Calculated properties

TiV3O9 (P21/c, no. 14), element: O, face: (1 1 0) by r²SCAN+U => energy of a vacancy of O in a face 2.73 eV
SbTeSe4 (P2, no. 3) by r²SCAN+rVV10 => net moment 0.00 μB/atom
Ti3VO8 (C222, no. 21) by r²SCAN+U+rVV10 => volume 11.3 Å³/atom
Sr4SnO6 (R-3c) by r²SCAN+U ΔSCF, scaled to measurement => estimated energy of Ce³⁺'s lowest 4f-5d absorption 2.55 eV
Ag16Hg8Ge7RuS32 (P1) by r²SCAN => volume 23.1 Å³/atom
Ti4TaC5 (I4/mmm, no. 139) by r²SCAN => energy of formation -0.96 eV/atom
Mg7ZnGa16Te16Se16 (C2, no. 5) by HSEsol => theoretical band gap with spin-orbit coupling 2.09 eV, density 4.94 g/cm³, energy above competing phases 31 meV/atom
GeSiTe3 (P-31m), (0001) surface by r²SCAN+rVV10 => surface energy 0.17 J/m2
BiInS3 (Cmc21, no. 36) by DD-RSH-CAM with spin-orbit coupling => theoretical band gap 1.83 eV; vs experimental value: BiInS3 (Pnma): band gap 1.3 eV (film, 500 nm, optical absorption)
BaZnAsF (P4/nmm, no. 129) by HSE => volume 21.6 Å³/atom
Ti2SiN (P63/mmc, no. 194), isolated As solute atom by GGA-PBEsol => heat of solution of As on N's site 2.86 eV, heat of solution of As on N's site at saturation 3.57 eV, change of volume by one atom of As on N's site 15.7 Å³
Pt12Si5 (P4/n) by r²SCAN => net moment 0.00 μB/atom
Y3AlO6 (R-3) by HSE => theoretical least direct gap 6.41 eV, theoretical band gap with spin-orbit coupling 6.40 eV, density 4.99 g/cm³, energy above competing phases 55 meV/atom
Pb23CrSn8Te32 (Cm, no. 8) by r²SCAN+rVV10 => density 7.66 g/cm³, energy above competing phases 18 meV/atom, cohesive energy 3.28 eV/atom, states at Fermi level 0.06 per eV per atom
Ni3Pt4Zn (I4/mmm, no. 139), (114) facet by r²SCAN => work function 4.96 eV
BeHfTe (P4/nmm, no. 129) by r²SCAN => volume 22.4 Å³/atom
HfFe6Ga6 (Immm, no. 71) by r²SCAN => volume 13.8 Å³/atom
HfTi7Nb8C16 (P-1, no. 2) by r²SCAN => shear modulus 209 GPa, Young's modulus 504 GPa
Ac2RuO6 (P21/c, no. 14), neutral oxygen-site vacancy (VO), under oxygen-rich conditions by r²SCAN => defect formation energy 0.71 eV
Ta2Ru3Sn2 (R3m, no. 160) by r²SCAN => bulk modulus 215 GPa
Ag2BeSnSe4 (I-42m, no. 121) by HSE => theoretical band gap 0.73 eV
Y5SiTe4 (I4/m) by r²SCAN+rVV10 => volume 28.3 Å³/atom
η-Hf3N2 (R-3m, no. 166), neutral nitrogen-site vacancy (VN) by r²SCAN => change of the net moment by a vacancy 0.00 μB
Fe5Pt6Ga (Immm, no. 71) by r²SCAN => energy of formation -0.40 eV/atom